{"formula": "PtAu", "sg": "R-3m, no. 166", "xc": "DFT-PBEsol", "elastic modulus C13 [GPa]": 180.9, "elastic modulus C33 [GPa]": 312.0, "elastic modulus C44 [GPa]": 34.61, "ν_VRH": 0.392, "aggregate compressional wave velocity V_P [km s⁻¹]": 3.842, "polycrystalline transverse sound velocity [km s⁻¹]": 1.618}
{"formula": "Pd3Nb2Se8", "sg": "Pbam, no. 55", "xc": "BLYP", "calculated direct gap E_g,dir [eV]": 0.650}
{"formula": "PdNi5Al6", "sg": "C2/m, no. 12", "case": "+1.5% biaxial strain in the (010) plane", "xc": "SevenNet-l3i5 (machine-learned potential)", "total energy per atom referenced to zero strain [meV per atom]": 1.507, "half-trace of the in-plane stress tensor (compression negative) [GPa]": 1.374}
{"formula": "CoPt3Si4", "sg": "Pm", "xc": "SevenNet-l3i5 (machine-learned potential)", "average volume per atom [Å^3/atom]": 14.4}
{"formula": "NiSi", "sg": "P63/mmc", "observed": "NiSi (Pnma): volume 12.15 Å³/atom (diffraction)", "xc": "GFN1-xTB (tight binding)", "average volume per atom [Å^3/atom]": 14.2}
{"formula": "SnAl2HfO6", "sg": "P4/mmm, no. 123", "case": "at 6 GPa", "xc": "optB88-vdW+U", "calculated energy gap [eV]": 1.74}
{"formula": "cassiterite (SnO2)", "case": "-0.75% biaxial strain in the (110) plane", "xc": "DFT-PBEsol", "softest optical mode frequency at q = 0 (negative if unstable) [1/cm]": 92.46}
{"formula": "HfSiC2", "sg": "P3m1, no. 156", "xc": "DFT (r2SCAN)", "average volume per atom [Å^3/atom]": 13.0}
{"formula": "Nb6ZnSn", "sg": "Pm-3, no. 200", "xc": "MACE-MPA-0 (machine-learned potential)", "remark": "without LO-TO splitting", "highest phonon wavenumber at q = 0 (without LO–TO splitting) [1/cm]": 119}
{"formula": "NiAs-type NiTe", "sg": "P63/mmc, no. 194", "case": "-2% uniaxial strain along [0001]", "xc": "PET-OMat-S (machine-learned potential)", "remark": "without LO-TO splitting", "highest phonon wavenumber at q = 0 (without LO–TO splitting) [1/cm]": 214}
{"formula": "rock-salt MgO", "observed": "band gap 7.83 eV", "xc": "PBE+D3", "calculated energy gap [eV]": 4.68}
{"formula": "W2SSe3", "sg": "P3m1", "xc": "PBE+D3(BJ)", "softest optical mode frequency at q = 0 (negative if unstable) [1/cm]": 27.55, "one-third of the trace of the high-frequency dielectric tensor": 12.80, "long-wavelength index of refraction (isotropic average)": 3.578}
{"formula": "SnSSe", "sg": "P3m1", "case": "on the lattice of GeSSe", "xc": "DFT (LDA)", "remark": "doubtful: the gap is so narrow that the bands may be crossed or inverted", "calculated direct gap E_g,dir [eV]": 1.260}
{"formula": "SnMoSe3S", "case": "sheet", "xc": "DFT-PBE", "density of states N(E) averaged over approximately E_F ± 0.2 eV [states/eV per atom]": 0.300}
{"formula": "ZrSn3Te8", "sg": "R-3m, no. 166", "xc": "DFT-PBEsol", "average volume per atom [Å^3/atom]": 30.9}
{"formula": "Na3Ag2Cl5", "sg": "C2/m, no. 12", "case": "-0.75% uniaxial strain along [001]", "xc": "DFT-PBE", "longest Ag bond length in the first coordination shell [Å]": 2.816, "mean strain normal to the load axis [%]": 0.265}
{"formula": "NaLaHf2O6", "sg": "I-42m, no. 121", "case": "-1% uniaxial strain along [001]", "xc": "SevenNet-l3i5 (machine-learned potential)", "average volume per atom [Å^3/atom]": 13.4}
{"formula": "SnGeTe2", "sg": "P4/mmm, no. 123", "xc": "DFT-PBE", "length of lattice vector a [Å]": 4.395, "cell length c [Å]": 6.218, "ρ [g/cm^3]": 6.175, "average nearest-neighbor distance ⟨d_NN⟩ [Å]": 3.108}
{"formula": "Ca3Mn2Ga2", "sg": "Pbcm, no. 57", "xc": "DFT-PBE", "net spin moment [μB/atom]": 0.94}
{"formula": "CuGaW2O8", "sg": "C2/c, no. 15", "xc": "DFT-PBEsol", "average nearest-neighbor distance at the 6-coordinate Ga site [Å]": 1.986}
{"formula": "W2Co3Ni3", "sg": "Pmmm", "xc": "PET-OMat-S (machine-learned potential)", "remark": "without LO-TO splitting", "highest phonon wavenumber at q = 0 (without LO–TO splitting) [1/cm]": 246}
{"formula": "TiMoRu2", "sg": "P4/mmm, no. 123", "xc": "DFT (r2SCAN)", "softest optical mode frequency at q = 0 (negative if unstable) [1/cm]": 132.4}
{"formula": "NbMo2CN2", "sg": "P3m1, no. 156", "xc": "DFT (r2SCAN)", "density of states N(E) averaged over approximately E_F ± 0.2 eV [states/eV per atom]": 0.322}
{"formula": "Li2ClI", "sg": "R-3m", "case": "-3.6% biaxial strain in the (10-10) plane", "xc": "DFT (LDA)", "average volume per atom [Å^3/atom]": 19.1}